Calculated properties

We ran r²SCAN+rVV10 on α-GeS (+4.5% shear strain between [010] and [100]) and found that its calculated smallest direct gap is 1.270 eV. Experimentally, unstrained GeS (Pnma) has a smallest direct gap of 1.59 eV (single crystal, 295 K, photoreflectance). We ran HISS on MoBr6 in P-31m and found that its calculated smallest direct gap is 0.978 eV. When B$_{2}$CaHfO$_{6}$ in R$\bar{3}$c, #167 is calculated with HSE06, the calculated smallest direct gap is 6.958 eV. When the lead tantalum oxide Pb$_{3}$Ta$_{2}$O$_{8}$ in R$\bar{3}$m, #166 is calculated with PBEsol, the calculated smallest direct gap is 3.146 eV.